Computed values

## B19 TiAu in Pmma
MS2 results
density of states N(E) averaged over approximately E_F ± 0.4 eV: 0.782 states/eV per atom
spin polarisation in the vicinity of the Fermi level: 20.65 %
maximum atom-resolved spin moment: 0.912 Bohr magnetons
expt.: ordered moment 0.15 μB (for Ti, at 2 K, by neutron diffraction, on a polycrystal)